First-principles data

| crystal | symmetry | case | method | remark | result | experiment |
|---|---|---|---|---|---|---|
| Ga4SeS5 | - | freestanding sheet, on the lattice of Sc4SeS5 | PBEsol0 | - | computed min. direct gap 3.784 eV | - |
| ZrPbTe3 | P4mm, tetragonal | - | MACE-MPA-0 (machine-learned potential) | doubtful: it relaxed to a cell whose proportions differ from the given one's by over 8% | formation energy per atom -0.46 eV per atom | - |
| MoTiN2 | P3m1, trigonal | - | DFT (LDA) | - | average DOS within approximately ±0.2 eV of the Fermi level 0.420 states/eV per atom; average Fermi velocity 2.505 10⁵ m/s | - |
| antifluorite PbMg2 | - | - | DFT (PBEsol) | - | cell volume per atom 26.5 Å^3/atom | volume = 26.62 Å³/atom (diffraction) |
| SnZrO4 | Cmmm, orthorhombic | -3% biaxial strain in the (010) plane | r²SCAN+rVV10 | without LO-TO splitting | top zone-centre optical mode 850 cm-1 | - |
| MoTi3Si2C6 | C2, monoclinic | +2% biaxial strain in the (001) plane, other dimensions held | DFT (LDA) | - | computed Eg 0.00 eV | - |
| NbHfPb2O6 | P4mm, tetragonal | - | DFT (PBE) | - | cell volume per atom 14.2 Å^3/atom | - |
| Zn4S3Te | P3m1 | - | Stillinger-Weber (force field) | - | elastic stiffness c44 25.76 GPa; isotropic Poisson ratio (VRH) 0.349; longitudinal sound velocity vl (polycrystalline) 5.840 km/s; aggregate shear-wave velocity VS 2.809 km/s; θD^el 334.6 K | - |
| LuYO3 | P63/mmc, hexagonal | - | DFT (PBEsol) | - | computed min. direct gap 3.075 eV | - |
| Zn2Cd3MgO6 | Cm, monoclinic | +1.6% biaxial strain in the (001) plane | DFT (PBE) | - | cell volume per atom 14.5 Å^3/atom | - |
| natisite-type TiLi2GeO5 | - | at 10 GPa | DFT (PBEsol) | - | lattice parameter along the a axis 6.560 Å; cell parameter along the c axis 4.107 Å; theoretical density 4.028 g/cm3; average nearest-neighbour interatomic distance 1.779 Å; distance from germanium to the closest atom in its first coordination shell 1.735 Å; maximum distance from Ge to its first-shell neighbors 1.735 Å | TiLi2GeO5 (P4/nmm) at ambient pressure: a = 6.611, c = 4.437 Å (X-ray powder diffraction) |
| InBPSb | Pmm2 | - | DFT (PBEsol) | - | theoretical density 5.475 g/cm3; average nearest-neighbour interatomic distance 2.199 Å; lattice parameter along the a axis 3.240 Å; b 3.970 Å; cell parameter along the c axis 6.565 Å; avg. NN distance at the B site (4 neighbors) 2.147 Å | - |
| Pd2IrPtGe4 | Pm | - | optB88-vdW | - | computed Eg 0.00 eV | - |
| MnP-type PdGe | Pnma, orthorhombic | - | DFT (PBEsol) | - | computed Eg 0.00 eV | - |
| NaK2Cl3 | P-3m1, trigonal | +1.5% biaxial strain in the (0001) plane, other dimensions held | DFT (PBEsol) | - | average nearest-neighbour interatomic distance 3.015 Å; distance from potassium to the closest atom in its first coordination shell 3.114 Å; maximum distance from K to its first-shell neighbors 3.116 Å | - |
| cubic perovskite CsCdF3 | Pm-3m | +3.6% uniaxial strain along [001] | GLLB-SC | - | electron effective mass m* 0.48 m_e | - |
| HgTiO3 | R-3c | -2% uniaxial strain along [1-100] | DFT (PBEsol) | - | mean transverse normal strain 0.715 % | - |
| NiCo2RuSi8 | P4/mmm, tetragonal | at 8 GPa | GFN1-xTB (tight binding) | - | cell volume per atom 13.9 Å^3/atom | - |
| TiS2 | P-3m1, trigonal | +3% biaxial strain in the (0001) plane | DFT (PBEsol) | - | average Fermi velocity 2.801 10⁵ m/s | - |
| GeSnO3 | Amm2, orthorhombic | - | DFT (PBE) | - | lattice parameter along the a axis 4.015 Å; b 5.831 Å; cell parameter along the c axis 5.935 Å; theoretical density 5.720 g/cm3; average nearest-neighbour interatomic distance 1.985 Å | - |
| InYN2 | R-3m, rhombohedral | - | DFT (PBE) | doubtful | static relative permittivity 50.6 | - |
| Mo4SrBa3O16 | P1, triclinic | +1.5% biaxial strain in the (010) plane | DFT (PBEsol) | - | computed Eg 3.93 eV | - |
| Ru4Pt2NiAl7 | P4mm | -2.4% uniaxial strain along [110] | DFT (r2SCAN) | - | cell volume per atom 13.2 Å^3/atom | - |
| PdCoFe | Imm2, orthorhombic | - | DFT (PBEsol) | - | formation energy per atom 0.06 eV per atom | - |